## rhombohedral ThNF (R-3m), biaxially strained by +2.25% in the (0001) plane
PBEsol+SOC results
calculated bandgap: 2.16 eV
experiment: unstrained ThNF (R-3m): band gap = 3.0 eV (approximate experimental value)

## monoclinic CsK2RbAu2P2 (Pm), biaxially strained by +2% in the (001) plane
PET-MAD-S 1.6 (machine-learned potential) results
atomic volume: 31.1 Å^3/atom

## tetragonal Ti4WGa3 (P4/mmm)
LDA results
average DOS within approximately ±0.2 eV of the Fermi level: 0.724 states/eV per atom

## Y2Ir2Cu (Immm)
PET-OMat-S (machine-learned potential) results
remark: without LO-TO splitting
top zone-centre optical mode: 210 cm-1